{"formula": "Fe3CrO6", "sg": "R3, rhombohedral", "xc": "GGA-PBE", "volume per atom [A^3/atom]": 10.1}
{"formula": "VHfO4", "sg": "I-4m2, tetragonal", "case": "magnetic moments reversed on every other (001) plane", "xc": "GGA-PBEsol", "volume per atom [A^3/atom]": 12.2}
{"formula": "NbVO4", "sg": "I-4m2, tetragonal", "xc": "GGA-PBE", "volume per atom [A^3/atom]": 12.4}
{"formula": "AlB2-type tantalum diboride", "experiment": "volume 8.93 Å³/atom (diffraction)", "xc": "r²SCAN", "volume per atom [A^3/atom]": 9.1}